Simulation summary

We ran DFT-PBEsol on Pt₈SnGe (space group C2/m, #12) (remark: without LO-TO splitting) and found that its highest zone-center phonon frequency is 243 cm-1.
When 2H-SiC (space group P63mc) (+2.4% shear strain between [11-20] and [1-100]) is calculated with PET-OMAD-S (machine-learned potential) (remark: without LO-TO splitting), the highest zone-center phonon frequency is 841 cm-1. Experiment gives unstrained SiC (3C (zinc blende), F-43m) a highest zone-centre phonon of 797.5 cm⁻¹ (292 K, FTIR reflectance).
We ran PET-OMAD-S (machine-learned potential) on HfTa₂NbC₄ (space group Pmmm, #47) (remark: without LO-TO splitting) and found that its highest zone-center phonon frequency is 658 cm-1.
When PdHgF6 (space group R-3) is calculated with LDA+U (remark: without LO-TO splitting), the highest zone-center phonon frequency is 612 cm-1.
When SrNb₂Pt₂ (space group I4/mmm, #139) is calculated with DFT-PBEsol (remark: without LO-TO splitting), the highest zone-center phonon frequency is 190 cm-1.
We ran PET-MAD-S 1.6 (machine-learned potential) on BaPdCuSi (space group R3m) (remark: without LO-TO splitting) and found that its highest zone-center phonon frequency is 302 cm-1.
We ran PET-OMAD-S (machine-learned potential) on cinnabar HgTe (remark: without LO-TO splitting) and found that its highest zone-center phonon frequency is 169 cm-1. Experimentally, HgTe (zinc blende, F-43m) has a highest zone-centre phonon of 116 cm⁻¹ (film, 1.5 K, resonant Raman scattering).
When PtCdAg₂ (space group P4mm, #99) is calculated with DFT-PBEsol (remark: without LO-TO splitting), the highest zone-center phonon frequency is 179 cm-1.